Simulation summary

Calculations on BiTe2 (space group C2/m) with r2SCAN+D3(BJ) yield a lowest optical phonon at the zone centre (negative if imaginary) of 15.09 cm⁻¹.

Calculations on HfSrP2O8 (space group P-3) with BLYP yield an electron effective mass of 0.76 m_e.

With TASK, we obtain for ZnHfO3 (space group R3c) (on the lattice of ZnGeO3) a calculated smallest direct gap of 5.793 eV.

Calculations on BiSeBr (space group P21/m) (using the BiTeBr cell parameters) with rVV10 (remark: without LO-TO splitting) yield a highest zone-center phonon of 160 cm-1. Experimentally, BiSeBr (Pnma) has a highest zone-centre phonon of 180 cm⁻¹ (film, Raman).

With r²SCAN, we obtain for CoPdSn2 (space group P-3m1) (on the lattice of CoCuSn2) a calculated band gap of 0.0 eV.

With HSE, we obtain for In3As2 (space group P-3m1) a volume of 27 Å³/atom.

With r²SCAN, we obtain for Y3LaO8 (space group Cm) a hole mass (harmonic mean over directions) of 1.436 m_e, a highest zone-centre vibration of the computed cell of 850.0 cm⁻¹ and an energy of mixing from LaO2 and YO2 in the Amm2 structure of 5.928 meV/atom.

With PET-OMat-S (machine-learned potential), we obtain for Rb2Mg2AsBi (space group P4mm) a shear modulus (Hill average) of 12.67 GPa, a Young's modulus (Hill average) of 31.10 GPa, an elastic constant C11 of 45.82 GPa, an elastic constant C12 of 8.34 GPa, an elastic constant C13 of 10.88 GPa and an elastic constant C33 of 24.70 GPa.

With DFT-LDA, we obtain for Sr2Li2PAs (space group P-6m2) a hole mass (harmonic mean over directions) of 0.226 m_e, a shear modulus (Hill average) of 39.77 GPa, a Young's modulus (Hill average) of 94.11 GPa, an elastic constant C11 of 112.6 GPa and an elastic constant C12 of 22.01 GPa.

Calculations on Na3TeO3F3 (space group R3) (at a pressure of 12 GPa) with HLE17 yield a calculated band gap of 3.6 eV.

With Stillinger-Weber (force field), we obtain for 2H-ZnS ((10-10) plane strained biaxially by +1%) an energy relative to the unstrained cell of 1.160 meV/atom and a mean in-plane stress, positive in tension of 0.915 GPa.

Calculations on KRbAg2O4 (space group Amm2) with r2SCAN+D4 yield a highest zone-centre vibration of the computed cell of 597.7 cm⁻¹ and an energy of mixing from RbAgO2 and KAgO2 in the Cmcm structure of 6.421 meV/atom.

With mBJ, we obtain for PtZrBa2O6 (space group Fm-3m) a calculated smallest direct gap of 2.215 eV.

With SCAN+rVV10, we obtain for cinnabar (HgS) (space group P3221) (+0.75% uniaxial deformation along [0001]) a calculated band gap of 1.8 eV. In the lab, unstrained HgS (cinnabar (alpha), P3121) shows a band gap of 2.1 eV (direct).

Calculations on GaCd2CuTe4 (space group I-42m) with HSE yield a formation energy of -0.5 eV/atom.

With HSE06+BSE, we obtain for Mg3ZnO4 (space group C2/m) (+1.5% biaxial strain in the (100) plane, other dimensions held) a refractive index at 589 nm with excitons of 1.928.

With PET-OMat-S+D3(BJ) (machine-learned potential), we obtain for β-BeO ((100) plane strained biaxially by -1.2%) a volume of 7 Å³/atom. Experimentally, unstrained BeO (P42/mnm) has a volume of 6.97 Å³/atom (diffraction).

With HSE06+BSE, we obtain for ordered Hf0.5Zr0.5O2 (space group Pc) ((001) plane strained biaxially by -0.5%) a binding energy of the lowest direct exciton of 0.564 eV, an energy of the lowest bright exciton of 5.324 eV and a refractive index at 589 nm with excitons of 2.300.

With r²SCAN, we obtain for Al2GaP2As (space group I-4m2) ((001) plane strained biaxially by +1.5%) a calculated band gap of 1.7 eV.

With HISS+SOC, we obtain for Cu2MgSiTe3Se (space group Cm) a calculated smallest direct gap of 1.935 eV, a hole mass (harmonic mean over directions) of 0.298 m_e, a shear modulus (Hill average) of 23.99 GPa, a Young's modulus (Hill average) of 62.65 GPa, a Poisson's ratio (Hill average) of 0.306 and a longitudinal speed of sound in a polycrystal of 4.115 km/s.

With r²SCAN, we obtain for KAg2SbSe4 (space group I-42m) (+1% biaxial strain in the (100) plane) a volume of 29 Å³/atom.

Calculations on PbCdK2O4 (space group I-42m) with SevenNet-0 (machine-learned potential) yield a volume of 21 Å³/atom.

Calculations on Ag2CaSeTe (space group P3m1) (using the SrAg2SeTe cell parameters) with HSE03 yield a calculated smallest direct gap of 0.961 eV.

Calculations on ZnMoN2 (space group P63mc) (+3% biaxial strain in the (10-10) plane) with WC yield a density of states within about 0.2 eV of the Fermi level of 0.054 states/eV per atom.